Computed values

r2SCAN+rVV10 run on MoGeBi in I4/mmm finished: ΔEf = 0.0 eV/atom
r2SCAN+rVV10 run on triclinic BiMoSbSe5 in P1 finished: total magnetic moment per atom = 0.0 μB/atom
r2SCAN run on Ca2MgO3 in Immm finished: mean atomic volume = 13 Å³ per atom
r2SCAN run on cubic Sc6CdGaC2 in Fm-3m finished: bulk modulus B0 = 103 GPa
r2SCANh run on LaNbO4 in P21/c finished: calculated Eg (direct) = 4.71 eV, ρ_calc = 5.98 g/cm^3, energy relative to competing phases = 27 meV atom⁻¹; vs measured: LaNbO4 (monoclinic fergusonite, C2/c): band gap = 4.35 eV (powder, UV-vis diffuse reflectance); LaNbO4 (monoclinic, C2/c): density = 5.906 g/cm³ (powder, X-ray density, XRD unit cell)
r2SCAN run on trigonal Cr5Po2Te6 in P-3m1 finished: total magnetic moment per atom = 1.1 μB/atom
r2SCAN run on Ba3RhSe5 in C2/m finished: total magnetic moment per atom = 0.0 μB/atom
r2SCAN run on hexagonal HfZn3 (10-10) in P63/mmc finished: vacuum work function = 4.4 eV
r2SCAN run on NaMoRe2O6 in P63/mcm finished: ρ_calc = 7.85 g/cm^3, energy relative to competing phases = 300 meV atom⁻¹, E_coh per atom = 5.42 eV/atom, N(EF) = 0.32 per eV per atom
r2SCAN+DMFT at 600 K with a fixed double counting run on tetragonal CaFe2Si2 in I4/mmm, double counting: fixed, bands: r2scan, kelvin: 600 finished: share of the density of states projected onto magnetic ions at the poorer gap edge in dynamical mean-field theory (0 if there is no gap or a wide band sets it) = 0.00 %
r2SCAN run on orthorhombic NiPdSi in Pnma (remark: the crystal is unstable) finished: reaction energy ΔE for loss of nickel as the elemental solid = 0.79 eV per Ni atom
r2SCAN run on hexagonal MgBe3SiP4 (10-10) in P63mc finished: IP = 3.5 eV
r2SCAN run on orthorhombic CaSi2O5 in Pbam finished: elastic shear modulus = 126 GPa, Young's modulus = 314 GPa
r2SCAN+U run on MgScTaO5 in P-1 finished: total magnetic moment per atom = 0.0 μB/atom
r2SCAN+rVV10 run on NbRuWTe6 in P-62c finished: ρ_calc = 7.39 g/cm^3, energy relative to competing phases = 136 meV atom⁻¹, E_coh per atom = 4.32 eV/atom, N(EF) = 0.20 per eV per atom
r2SCAN+rVV10 run on orthorhombic CrMnAsF in Pmmn finished: ρ_calc = 5.81 g/cm^3, energy relative to competing phases = 201 meV atom⁻¹, E_coh per atom = 3.90 eV/atom, N(EF) = 0.29 per eV per atom